DFT results

1. rhombohedral CdAl5Ag9 (R3, rhombohedral): HSE06 hybrid DFT DOS near E_F (about ±0.4 eV) 0.258 states/eV per atom
2. orthorhombic PtLa2 (Pnma, orthorhombic): BLYP DOS near E_F (about ±0.4 eV) 1.032 states/eV per atom
3. brunogeierite (GeFe2O4), -3% biaxial strain in the (111) plane: r2SCAN meta-GGA DOS near E_F (about ±0.4 eV) 0.291 states/eV per atom, spin polarisation in the vicinity of the Fermi level -99.09 %, highest spin moment of any atom 3.691 μ_B, strain-induced change in total energy 5.872 meV per atom, average in-plane stress (tensile positive) -5.404 GPa; vs lab value: unstrained GeFe2O4 (Fd-3m): ordered moment 4.05 μB (for Fe, 1.8 K, neutron powder diffraction)
4. UPb3 (P4/mmm): r2SCAN meta-GGA DOS near E_F (about ±0.4 eV) 0.699 states/eV per atom, highest spin moment of any atom 2.763 μ_B; vs lab value: UPb3 (Pm-3m): ordered moment 1.7 μB (for U, roughly)
5. orthorhombic Mn6CrTi5 (Immm, orthorhombic): vdW-DF-C09 DOS near E_F (about ±0.4 eV) 0.935 states/eV per atom
6. hexagonal W3TaSe8 (P-6m2, hexagonal): GFN1-xTB (tight binding) DOS near E_F (about ±0.4 eV) 0.328 states/eV per atom
7. monoclinic Nb2La5O12 (C2/m, monoclinic), +2.25% uniaxial strain along [100]: DFT (PBEsol) DOS near E_F (about ±0.4 eV) 0.102 states/eV per atom, strain-induced change in total energy 3.880 meV per atom, uniaxial stress (+ tensile, − compressive) 3.703 GPa
8. rhombohedral ZrB2C (R-3m, rhombohedral): HSE06 hybrid DFT DOS near E_F (about ±0.4 eV) 0.251 states/eV per atom
9. Ti2V2SSe7 (P3m1): vdW-DF2 DOS near E_F (about ±0.4 eV) 0.487 states/eV per atom, spin polarisation in the vicinity of the Fermi level -10.74 %, highest spin moment of any atom 1.143 μ_B
10. tetragonal FeSi5 (I4/mcm, tetragonal), -2% biaxial strain in the (001) plane: MS-PBEl DOS near E_F (about ±0.4 eV) 0.475 states/eV per atom, strain-induced change in total energy 11.34 meV per atom, average in-plane stress (tensile positive) -7.118 GPa
11. monoclinic ordered Hf2.5Zr1.5PtCu (Cm, monoclinic), at 3 GPa: r2SCAN meta-GGA DOS near E_F (about ±0.4 eV) 0.622 states/eV per atom
12. trigonal Pt2VS2Se4 (P-3m1, trigonal), no spin: LDA (VWN) DOS near E_F (about ±0.4 eV) 0.613 states/eV per atom
13. monoclinic Ni9Nb4Ti2 (Cm, monoclinic): HSE12s DOS near E_F (about ±0.4 eV) 0.670 states/eV per atom
14. orthorhombic RhTa (Pmma, orthorhombic): HSE06 hybrid DFT DOS near E_F (about ±0.4 eV) 0.641 states/eV per atom
15. orthorhombic Pd4Pt3Fe4Mn (Pmmm, orthorhombic), on the lattice of MnFe4Pt3Ni4: HSE06 hybrid DFT DOS near E_F (about ±0.4 eV) 0.326 states/eV per atom, spin polarisation in the vicinity of the Fermi level -32.21 %, highest spin moment of any atom 4.203 μ_B
16. hexagonal Co3V (P6_3/mmc, hexagonal), +3% biaxial strain in the (0001) plane: HISS DOS near E_F (about ±0.4 eV) 0.287 states/eV per atom